{"formula": "Ti4PdAg", "sg": "Cmmm", "xc": "PBEsol", "formation enthalpy [eV/atom]": -0.26}
{"formula": "MgSb2O6", "sg": "C2/m, no. 12", "xc": "RPA@r2SCAN", "formation enthalpy [eV/atom]": -1.77, "expt.": "MgSb2O6 (P42/mnm): formation enthalpy = -1733 kJ/mol (at 298 K, from the Gibbs energy and entropy)"}
{"formula": "Mg4PtCu", "sg": "I422, no. 97", "xc": "PET-MAD-S 1.6 (machine-learned potential)", "formation enthalpy [eV/atom]": -0.43}
{"formula": "Ta2WN3", "sg": "R32, no. 155", "xc": "r2SCAN", "formation enthalpy [eV/atom]": -0.97}
{"formula": "Zr5Al", "sg": "Cmmm, no. 65", "xc": "PET-OMat-S (machine-learned potential)", "formation enthalpy [eV/atom]": -0.17}
{"formula": "AlIn3Se8", "sg": "Cm, no. 8", "xc": "r2SCAN+D3(BJ)+SOC", "remark": "doubtful: it includes the strain energy of another functional's geometry", "formation enthalpy [eV/atom]": -0.56}
{"formula": "Ta2W2Re", "sg": "I4mm", "xc": "optB88-vdW", "remark": "doubtful: it includes the strain energy of another functional's geometry", "formation enthalpy [eV/atom]": -0.19}
{"formula": "MgYScAl", "sg": "F-43m, no. 216", "xc": "rSCAN", "formation enthalpy [eV/atom]": -0.32}